Ti substituting for Gd in M-type GdTaO4 [C2/c] (1 in 4) was studied in r2SCAN, where its computed widest gap in the density of states around EF equals 2.911 eV and its computed E_LUMO − E_HOMO equals 0.780 eV.
Ir substituting for W in 2H-WS2 [P63/mmc] (1 in 8) was studied in mTASK, where its computed widest gap in the density of states around EF equals 0.355 eV and its computed E_LUMO − E_HOMO equals 0.000 eV. Experimentally, WS2 (layered van der Waals crystal, P63/mmc) has a band gap of 1.4 eV (300 K, ionic liquid-gated ambipolar transistor transfer curves).
In3GaSe4 [P-1] was studied in r²SCAN0, where its computed widest gap in the density of states around EF equals 1.639 eV and its computed E_LUMO − E_HOMO equals 1.639 eV.
KNaZn3O4 [Cm] was studied in HSE06, where its computed widest gap in the density of states around EF equals 2.862 eV and its computed E_LUMO − E_HOMO equals 2.862 eV.